First-principles data

Task: estimate the DFT-PBEsol result for Co3Ni7 (C2/m).
Answer: DOS near E_F (about ±0.4 eV) 1.261 states/eV per atom, near-E_F spin polarization -69.87 % and maximum spin magnetic moment on a single atom 1.750 μ_B

Task: estimate the DFT-PBEsol result for Pt substituting for Co in Co2HfSi2 (I4/mmm) (1 in 10).
Answer: DOS near E_F (about ±0.4 eV) 0.547 states/eV per atom

Q: What does vdW-DF-cx give for Co2Fe3Ni3 (P4mm)?
A: The DOS near E_F (about ±0.4 eV) is 1.185 states/eV per atom, the near-E_F spin polarization is -40.31 % and the maximum spin magnetic moment on a single atom is 2.480 μ_B.

Q: What does r2SCAN+rVV10 give for Cr9W4 (R-3m)?
A: The DOS near E_F (about ±0.4 eV) is 1.024 states/eV per atom.

Q: What does DFT-r2SCAN give for Mn3N2 (P4/mmm)?
A: The DOS near E_F (about ±0.4 eV) is 0.317 states/eV per atom and the maximum spin magnetic moment on a single atom is 3.517 μ_B.
In the lab, Mn3N2 (I4/mmm) shows an ordered moment of 3.4 μB (for Mn, 11 K, neutron powder diffraction).

Q: What does optB88-vdW give for a Sc-on-Nb substitution in hexagonal NbSi2 (16.7% Sc-doped)?
A: The DOS near E_F (about ±0.4 eV) is 0.284 states/eV per atom.

Task: estimate the revTPSS result for Nb3Ru12Ta (Im-3m).
Answer: DOS near E_F (about ±0.4 eV) 1.112 states/eV per atom

Task: estimate the r2SCAN+rVV10 result for Mn substituting for V (site 2 of 2) in Ta3NbV2C6 (P3m1) (1 in 8) (remark: doubtful: the cells may differ in a second way, such as a distortion that only some of them made, so their differences needn't come from the stated change).
Answer: DOS near E_F (about ±0.4 eV) 0.375 states/eV per atom

Q: What does DFT-r2SCAN give for neutral Ni on the Al site in AlNiRu2Ti2 (P3m1) (36-site supercell)?
A: The DOS near E_F (about ±0.4 eV) is 0.630 states/eV per atom.

Task: estimate the BEEF-vdW result for Mg4PdPtCu6 (R-3m).
Answer: DOS near E_F (about ±0.4 eV) 0.319 states/eV per atom

Task: estimate the DFT (LDA) result for an As-on-Ge substitution in CuGeTi (Pnma) (12.5% As-doped).
Answer: DOS near E_F (about ±0.4 eV) 0.655 states/eV per atom

Q: What does N12 give for an In-on-Ag substitution in AgTa8 (I4/mmm) (1 out of 5)?
A: The DOS near E_F (about ±0.4 eV) is 0.953 states/eV per atom.

Task: estimate the DFT-HSE06 result for a neutral Ir vacancy in In6IrSr (Pmma) (32-site supercell).
Answer: DOS near E_F (about ±0.4 eV) 0.320 states/eV per atom

Q: What does r2SCAN+SOC give for a Lu-on-Ru substitution (site 1 of 2) in nine-layer rhombohedral BaO3Ru (1 out of 6)?
A: The DOS near E_F (about ±0.4 eV) is 0.580 states/eV per atom.

Task: estimate the vdW-DF result for an O-on-N substitution (next to 2 Hf, 2 Ti and 2 Zr) in HfN2TiZr2 (Amm2) (1 out of 8).
Answer: DOS near E_F (about ±0.4 eV) 0.529 states/eV per atom

Q: What does DFT-PBEsol give for PtPdAl (Pnma)?
A: The DOS near E_F (about ±0.4 eV) is 0.340 states/eV per atom.

Q: What does DFT-PBEsol give for a neutral Si vacancy (8-fold site) in Co3Si2 (P-6m2) (30-site supercell)?
A: The DOS near E_F (about ±0.4 eV) is 1.148 states/eV per atom, the near-E_F spin polarization is -32.93 %, the net magnetic moment of the simulation cell (spin only) is 9.559 μ_B and the maximum spin magnetic moment on a single atom is 0.709 μ_B.

Q: What does rev-vdW-DF2 give for Ti7FeIn4N4 (P-6m2) (far pair)?
A: The DOS near E_F (about ±0.4 eV) is 0.566 states/eV per atom, the near-E_F spin polarization is -11.74 %, the net magnetic moment of the simulation cell (spin only) is 4.8 μ_B and the maximum spin magnetic moment on a single atom is 2.239 μ_B.

Task: estimate the DFT-r2SCAN result for Zr substituting for Am in RbAmCO5 (P63/mmc) (16.7% Zr) (remark: doubtful).
Answer: DOS near E_F (about ±0.4 eV) 0.203 states/eV per atom and near-E_F spin polarization 97.65 %

Task: estimate the BEEF-vdW result for Ni substituting for Ti in TiAu4 (C2/m) (1 in 6).
Answer: DOS near E_F (about ±0.4 eV) 0.616 states/eV per atom

Task: estimate the DFT-PBEsol result for a Re-on-Mo substitution in MoSi2 (Pnma) (25% Re-doped).
Answer: DOS near E_F (about ±0.4 eV) 0.202 states/eV per atom

Task: estimate the DFT-PBEsol result for a neutral Sn vacancy (4-fold site) in Co3Sn7 (Im-3m) (40-site supercell).
Answer: DOS near E_F (about ±0.4 eV) 0.463 states/eV per atom

Q: What does AM05 give for Cd substituting for Cu in AgCu2O4 (C2/c) (1 in 8)?
A: The DOS near E_F (about ±0.4 eV) is 0.423 states/eV per atom.

Task: estimate the DFT (LDA) result for a neutral Ta vacancy in Al3Ru6Ta2Ti (P-3m1) (36-site supercell).
Answer: DOS near E_F (about ±0.4 eV) 0.665 states/eV per atom

Task: estimate the HISS result for a P-on-N substitution (site 1 of 6) in Al3AsB4N6 (R3m) (16.7% P-doped).
Answer: DOS near E_F (about ±0.4 eV) 0.009 states/eV per atom

Task: estimate the DFT-PBEsol result for a Ni-on-Pt substitution (site 1 of 2) in IrLa3Pt2 (C2/m) (1 out of 12).
Answer: DOS near E_F (about ±0.4 eV) 0.595 states/eV per atom

Q: What does DFT-PBEsol give for a Cd-on-Sn substitution in AlGa5Sn (P4/mmm) (1 out of 4)?
A: The DOS near E_F (about ±0.4 eV) is 0.389 states/eV per atom.

Task: estimate the DFT-HSE06 result for CrN4V2W (P-6m2).
Answer: DOS near E_F (about ±0.4 eV) 0.397 states/eV per atom

Task: estimate the DFT-r2SCAN result for a Zn-on-Cu substitution in AuCu2La2 (P4/mbm) (1 out of 12).
Answer: DOS near E_F (about ±0.4 eV) 0.759 states/eV per atom

Q: What does HISS give for N substituting for C in Sc8C3Se3O (R-3m) (1 in 6)?
A: The DOS near E_F (about ±0.4 eV) is 0.297 states/eV per atom.

Q: What does r2SCAN-L give for Cd substituting for In in Zr6PdIn (Pm-3) (1 in 4)?
A: The DOS near E_F (about ±0.4 eV) is 1.108 states/eV per atom.

Q: What does DFT-PBEsol give for a Nb-on-Ti substitution in NiAs-type SeTi (1 out of 18)?
A: The DOS near E_F (about ±0.4 eV) is 0.608 states/eV per atom.